First-principles data

Mo4CoGaSe7S (space group R3m) was studied in PET-OMat-S (machine-learned potential), where its K0 equals 100 GPa. Within r2SCAN+D3(BJ), La4SiGeBr4 (space group P2/m) is found to have a mean atomic volume of 33.4 Å3/atom. In the lab, undoped CuAlTe2 (I-42d) shows a band gap of 2.06 eV. Re substituting for Cu in CuAlTe2 (space group I-42d) (1 in 10) was studied in HSE12s (remark: doubtful), where its computed largest gap near EF equals 0.642 eV and its computed energy gap between occupied and unoccupied states equals 0.642 eV. Within r2SCAN+D3(BJ)-ATM, a neutral vacant Ti site (VTi) (site 1 of 4) in Ti7CN6 (space group C2/m) (42-site supercell) is found to have a density of states N(E) averaged over approximately EF ± 0.4 eV of 0.338 states/eV per atom.